Simulation summary

In the lab, CsBr (Pm-3m) shows a formation enthalpy of -405.8 kJ/mol (298.15 K, evaluated thermochemical data).
Q: What does optB86b-vdW give for B2 CsBr?
A: The enthalpy of formation is -1.89 eV/atom.

When CuSiO3·H2O (R-3) is measured, the formation enthalpy is -324.8 kcal/mol for CuSiO3(H2O), or -1.761 eV/atom (dioptase).
Q: What does DFT-PBE give for dioptase (CuSiO₃·H₂O)?
A: The enthalpy of formation is -1.52 eV/atom.